P-AuBr; rev-vdW-DF2; volume 27.8 Å³/atom; vs experiment: volume 28.02 Å³/atom (diffraction)
thallium chromium fluoride (TlCrF5) in Pmn2_1; PBE+U; lattice constant a 8.515 Å; lattice constant b 7.862 Å; lattice constant c 6.872 Å
tin molybdenum oxide (SnMoO5) in P2_1/m, biaxial ε_∥ = -0.8%, (001) plane; rev-vdW-DF2 (remark: doubtful: the k-points may have missed a band edge, or a crossing of bands); mean electron effective mass 2.90 m_e
titanium niobium nitride (TiNbN2) in P4/mmm; PBE (remark: doubtful: it includes the strain energy of another functional's geometry); formation energy -1.34 eV/atom